Formula & Space group & System & Method & Remark & Result & measured \\
\hline
ordered RuGe$_{0.25}$Si$_{0.75}$ & R3, no. 146 & - & MACE-MPA-0 (machine-learned potential) & - & modulus of rigidity (Hill average) 107.3 GPa; E$_{VRH}$ 266.1 GPa; elastic stiffness constant C$_{11}$ 341.6 GPa; elastic stiffness constant C$_{12}$ 110.5 GPa; elastic stiffness constant C$_{13}$ 73.24 GPa; elastic stiffness constant C$_{33}$ 341.3 GPa & - \\
Ti$_3$C$_2$Ge & P6$_3$/mmc, no. 194 & - & PET-OMAD-S (machine-learned potential) & - & average volume per atom 12 Å3/atom & - \\
tantalum oxide Ta$_2$O$_5$ & Cmmm, no. 65 & - & DFT-PBE & - & cell parameter a 3.871 Å; cell length b 13.14 Å; lattice constant c 3.889 Å; crystal density 7.418 g/cc; average nearest-neighbor distance 1.949 Å; shortest bond length from Ta to its first coordination sphere 1.915 Å & Ta2O5 (α, tetragonal): density = 8.37 g/cm³ \\
calcium zinc phosphide CaZn$_2$P$_2$ & P$\bar{3}$m1, no. 164 & -1% strain applied along the [0001] axis & HSE06@PBE & - & computed E$_g$^dir 1.831 eV & - \\
Zr2Pd5Zn5 & Cm & -0.8% biaxial strain in the (001) plane & DFT-PBE & - & cell parameter a 9.033 Å; cell length b 5.181 Å; lattice constant c 8.799 Å; crystal density 8.812 g/cc; average nearest-neighbor distance 2.634 Å; shortest bond length from Pd to its first coordination sphere 2.487 Å & - \\
ordered Hg$_{0.5}$Cd$_{0.5}$Se & P3m1, no. 156 & in the HgMgSe$_2$ lattice & DFT-PBE & - & minimum optical phonon frequency ω$_{min}$ at the Γ point (imaginary modes negative) 20.37 cm^-1 & - \\
Sn2Pt2S7Se & Cm & -3% uniaxial strain along [100] & PBE+D3(BJ) & - & computed E$_g$^dir 1.006 eV & - \\
ordered Ge$_{0.5}$Si$_{0.5}$O$_2$ & P6$_3$mc, no. 186 & under an applied pressure of 20 GPa & DFT-PBEsol & - & (V − V$_0$)/V$_0$ -10.87 % & - \\
TiSi & Cmmm & -2% uniaxial strain along [100] & DFT (LDA) & - & electronic density of states near the Fermi level (within about 0.2 eV) 0.538 states/eV per atom; strain energy 2.590 meV per atom; uniaxial stress (tension positive) -2.882 GPa & - \\
Rb5KCo2O5 & Cm & - & PBE+U & - & E$_f$ -1.4 eV/atom & - \\
barium calcium lead oxide BaCa$_2$PbO & P4/mmm, no. 123 & +1% (100) biaxial strain & DFT-PBEsol & without LO-TO splitting & highest phonon wavenumber at q = 0 (without LO–TO splitting) 285 cm^-1 & - \\
Bi2SbTe3 & P3m1 & - & revTPSS & doubtful: the gap is so narrow that the bands may be crossed or inverted & computed bandgap energy 0.1 eV & - \\
Ba$_2$SbVO$_6$ & Fm$\bar{3}$m, no. 225 & - & DFT-PBE & - & magnetic moment 0.2 μ_B/atom & - \\
full-Heusler SnFe$_2$Ti & - & -1.5% (001) biaxial strain & DFT-PBEsol & doubtful & electronic density of states near the Fermi level (within about 0.2 eV) 0.150 states/eV per atom & - \\
body-centered cubic Nb & - & under an applied pressure of 12 GPa & MEAM (force field) & - & average volume per atom 17 Å3/atom & Nb (Im-3m) at ambient pressure: volume = 18.07 Å³/atom (diffraction) \\
Zr4SeTe7 & P3m1 & - & DFT (LDA) & - & E$_f$ -0.8 eV/atom & - \\
Ga4P3As & Amm2 & at 6 GPa & DFT-PBE & - & static dielectric constant κ 13 & - \\
Ti$_3$SiO$_8$ & P2/m, no. 10 & -3.6% (001) biaxial strain & PET-OMat-S (machine-learned potential) & - & average volume per atom 10 Å3/atom & - \\
Ge$_2$CrWTe$_6$ & - & freestanding sheet & DFT-PBEsol & - & cell parameter a 6.799 Å; average nearest-neighbor distance 2.600 Å; vertical height h between the lowest and highest atoms 3.433 Å & - \\
ZrSiC$_2$ & P3m1, no. 156 & - & rev-vdW-DF2 & - & computed E$_g$^dir 0.272 eV & - \\
orthorhombic GeS & Pnma, no. 62 & - & MS2 & - & computed E$_g$^dir 1.339 eV & smallest direct gap = 1.59 eV (single crystal, 295 K, photoreflectance) \\
BiSH & P4/nmm, no. 129 & - & DFT-HSE06 & - & computed bandgap energy 0.9 eV & - \\
wurtzite InP & P63mc & - & PET-MAD-S 1.6 (machine-learned potential) & - & modulus of rigidity (Hill average) 29.77 GPa; E$_{VRH}$ 77.51 GPa; elastic stiffness constant C$_{11}$ 108.0 GPa; elastic stiffness constant C$_{12}$ 49.77 GPa; elastic stiffness constant C$_{13}$ 35.67 GPa; elastic stiffness constant C$_{33}$ 128.8 GPa & InP (F-43m): shear modulus = 33 GPa; InP (zincblende, F-43m): Young's modulus = 93.8 GPa (isotropic polycrystal average) \\
HfGeO$_4$ & Pmmm, no. 47 & - & DFT-PBE & - & minimum optical phonon frequency ω$_{min}$ at the Γ point (imaginary modes negative) 58.03 cm^-1 & - \\
BiGe2SbTe5 & P3m1 & - & DFT-HSE06 & - & computed E$_g$^dir 0.706 eV & - \\
BN & F-43m & - & DFT (LDA) & - & computed E$_g$^dir 8.819 eV & BN (hexagonal (h-BN), P63/mmc): smallest direct gap = 6.4 eV (film, 300 K, photocurrent spectroscopy) \\
Zn$_3$GeO$_4$ & Cm, no. 8 & under an applied pressure of 8 GPa & DFT-PBEsol & - & cell length b 5.338 Å; crystal density 5.871 g/cc; (V − V$_0$)/V$_0$ -7.566 % & - \\
Pb$_4$C$_3$Ge & P$\bar{4}$3m, no. 215 & +0.75% strain applied along the [110] axis & DFT-PBE & - & computed bandgap energy 0.0 eV & - \\
CuSn intermetallic & Pm$\bar{3}$m, no. 221 & - & WC & - & electronic density of states near the Fermi level (within about 0.2 eV) 0.403 states/eV per atom; average v$_F$ 12.08 10⁵ m/s & - \\
Al3B5Sb8 & Pm & - & DFT-r2SCAN & - & electronic density of states near the Fermi level (within about 0.4 eV) 0.218 states/eV per atom & - \\
CsVF4 & Pmmn & - & DFT-r2SCAN & - & magnetic moment 0.0 μ_B/atom & - \\
indium carbide InC & Fm$\bar{3}$m, no. 225 & - & SevenNet-l3i5 (machine-learned potential) & - & polycrystalline P-wave velocity 4.444 km/s; polycrystalline transverse sound velocity 1.474 km/s; Debye temperature from elastic wave velocities 206.2 K & - \\